First-principles data

Experiment gives ScNbO4 (monoclinic wolframite-type, P2/c) a band gap of 4.8 eV (powder, UV-vis diffuse reflectance). Within LDA, scandium niobate [I4₁/a] is found to have a computed band gap of 3.31 eV. NiNb2S4Se2 [C2/m] was studied in SG4, where its computed band gap equals 0.00 eV. Within HSE06, intermetallic BaCu₂In [R3̄m] is found to have a computed band gap of 0.00 eV. A (100) film of intermetallic Ti₃Ru₄Al (about 9 Å thick ({110} on the underlying cubic axes), with Ir for the outermost Al) was studied in HSE06, where its computed band gap equals 0.00 eV. intermetallic Ta₂NbMo₅ [I4/mmm] was studied in HSE06, where its computed band gap equals 0.00 eV. an intermetallic Ir₂InGa(1 1 0) slab [P4/mmm] (12.6 Å film) was studied in r2SCAN, where its computed band gap equals 0.00 eV. The (0 0 1) face of magnesium iridium oxide MgIr₂O₆ [P4₂/mnm] (4.6 Å film) was studied in HSE06, where its computed band gap equals 0.00 eV. Within mBEEF, a Hg₃Se₂Te(0 1 0) slab [Cc] (20.0 Å film) (remark: doubtful: the gap is so narrow that the bands may be crossed or inverted) is found to have a computed band gap of 0.11 eV. an intermetallic RuIrCu(1 0 1) slab [P4/nmm] (10.4 Å film) was studied in HSE06, where its computed band gap equals 0.00 eV. an intermetallic YTi₂Ir₂(1 0 0) slab [I4/mmm] (4.2 Å film) was studied in MVS, where its computed band gap equals 0.00 eV. an intermetallic PdAg₂(0 0 1) slab [Pnma] (18.1 Å film) was studied in optB88-vdW, where its computed band gap equals 0.00 eV. Within SCAN+rVV10, LaAuO [R-3m] is found to have a computed band gap of 0.94 eV. SnGeIn4Te8 [P2/m] was studied in HLE17, where its computed band gap equals 0.00 eV. Within HSE06, a MgAg₂SiTe₄(1 0 0) slab [I4̄2m] (15.7 Å film) is found to have a computed band gap of 1.18 eV. Within HISS, AuAsTe [Pca2₁] is found to have a computed band gap of 0.83 eV. Within r²SCAN+SOC, an intermetallic Nb₄Ru(0 0 1) slab [C2/m] (8.5 Å film) is found to have a computed band gap of 0.00 eV. an intermetallic Y₄RuNi₃(1 1 0) slab [P4/mmm] (7.1 Å film) was studied in HSE06, where its computed band gap equals 0.00 eV. Within HSEsol, Zr2NbSi2 [P4/mbm] is found to have a computed band gap of 0.00 eV. Within mBEEF, ZrMo2B4 [Immm] is found to have a computed band gap of 0.00 eV. In₈As₂PSb₅ [Cm] was studied in r2SCAN, where its computed band gap equals 0.00 eV. an intermetallic Mg₂ScZn(1 1 0) slab [P4mm] (8.9 Å film) was studied in LDA, where its computed band gap equals 0.00 eV. The (0 0 1) face of yttrium zirconium germanide YZrGe [I4/mmm] (7.9 Å film) was studied in HSE06, where its computed band gap equals 0.00 eV. A sheet of zirconium tin selenide ZrSnSe₄ [Pmn2₁] (3 layers) was studied in HSE06+D3(BJ) (remark: doubtful), where its computed band gap equals 0.37 eV. Within PBEsol, the (101̄0) face of iridium boride Ir₂B₃ [P6₃/mmc] (8.0 Å film) is found to have a computed band gap of 0.00 eV. Within HSE12, Hf₂Fe₂IrRhAlIn [I2₁2₁2₁] (remark: doubtful) is found to have a computed band gap of 1.19 eV. Within HSE12s, the tin copper oxide Sn₃CuO₄ [Amm2] is found to have a computed band gap of 0.00 eV. The (100) surface of BaAuZn2Si [I4mm] (8.8 Å film) was studied in LDA, where its computed band gap equals 0.00 eV. A sheet of tantalum manganese sulfide TaMn₂S₆ [C2/m] (2 layers) was studied in HSE06, where its computed band gap equals 0.00 eV. In the lab, bulk MgTe (phase not stated) shows a band gap of 3.49 eV. Within HISS+SOC, the (010) surface of MgTe [Pmmn] (7.0 Å film) is found to have a computed band gap of 3.17 eV. intermetallic V₃Mo₂Ru [P4/mmm] was studied in HSE06, where its computed band gap equals 0.00 eV. Within HISS, TaS2 [P42/mnm] is found to have a computed band gap of 0.00 eV. a Ga₂PSb(0 1 0) slab [C2/m] (7.3 Å film) was studied in OFR2, where its computed band gap equals 0.00 eV.